First-principles data

Q: What does DFT-LDA give for Mg3Zn3SSe5 in Cm (1 + 1 superlattice)?
A: The electron effective mass m* is 0.14 m_e.

Q: What does GLLB-SC give for tausonite (SrTiO<sub>3</sub>)?
A: The electron effective mass m* is 0.74 m_e.
Measurements on it find an electron mass of 1.8 mₑ (roughly, a density-of-states mass, at light doping, below 9 K, from the electronic specific heat, on Nb-doped single crystals).